Computed values

Within r²SCAN, Bi2RbCsS4 [C2] is found to have a frequency of the lowest Γ-point optical mode (negative values denote imaginary frequencies) of 31.16 cm⁻¹.

AlGa3As2Sb2 [P3m1] (biaxially strained by -3% in the (11-20) plane) was studied in optPBE-vdW, where its frequency of the lowest Γ-point optical mode (negative values denote imaginary frequencies) equals 31.80 cm⁻¹.

Li4KCsAsP [Pmm2] was studied in GGA-PBEsol, where its average electron effective mass equals 0.26 mₑ.

Within TASK, Be2Pb2P3Sb [C2] is found to have a density of states N(E) averaged over approximately E_F ± 0.2 eV of 0.038 states/eV per atom.

Ru2Nb [Fd-3m] was studied in HSE, where its bulk modulus B_0 equals 291 GPa.

Cd2SiGePSbAs2 [P1] was studied in r²SCAN, where its reciprocal of the direction-averaged inverse hole effective mass equals 0.119 mₑ, its Γ-point frequency of the computational cell's topmost phonon branch equals 435.1 cm⁻¹ and its E_mix (ref. Cd2Si2PSbAs2 and Cd2Ge2PSbAs2, both C2) equals -0.419 meV per atom.

Within optB88-vdW, 1T-tantalum(IV) sulfide [P-3m1] (uniaxial strain ε = +1.2% along [11-20]) is found to have a density of states N(E) averaged over approximately E_F ± 0.2 eV of 0.557 states/eV per atom, an average electron speed at the Fermi level of 4.842 10⁵ m/s, an energy difference ΔE with respect to the unstrained lattice of 1.466 meV per atom and a uniaxial normal stress (compression negative) of 1.793 GPa.

Na6K3As2P [Immm] (biaxially strained by -3% in the (010) plane) was studied in HSE, where its computed bandgap equals 1.45 eV.

Within GGA-PBEsol, CsKPbF6 [P3m1] (-2% biaxial strain in the (0001) plane) is found to have an energy difference ΔE with respect to the unstrained lattice of 2.032 meV per atom and an average of the two in-plane principal stresses (tension taken as positive) of -0.909 GPa.

Within GGA-PBEsol, SnSi5 [I-4m2] (uniaxial strain ε = +1.5% along [001]) is found to have a computed smallest valence-to-conduction band gap at the same k-point of 0.269 eV.

InAlGa2As3Sb [Cm] (biaxially strained by +1% in the (100) plane) was studied in evGW0@r²SCAN, where its computed smallest valence-to-conduction band gap at the same k-point equals 0.924 eV.

Zn2SnCdTe4 [C2/m] (biaxially strained by +3% in the (010) plane) was studied in r²SCAN, where its longest Sn–X distance (X = first-shell neighbor) equals 3.136 Å and its strain along the (010) plane normal equals -2.306 %.

Within MACE-MPA-0 (machine-learned potential), Ni2AgSn [Cmcm] is found to have a volume per atom of 14.9 Å3/atom.

Within r²SCAN, Heusler AlNi2V is found to have a cell parameter a of 5.749 Å, a crystal density of 6.828 g/cc and a nearest-neighbor distance averaged over all atoms of 2.489 Å. In the lab, it shows a = 5.8 Å.

Ti2Zr2GeSi [P4mm] (+2% biaxial strain in (001), no Poisson relaxation) was studied in HSE, where its computed bandgap equals 0.00 eV.

Al2AgLiS4 [I-42m] was studied in LDA, where its ε_∞ (isotropic average) equals 5.174, its mean long-wavelength refractive index equals 2.275 and its signed birefringence (n_ε − n_ω) equals 0.034.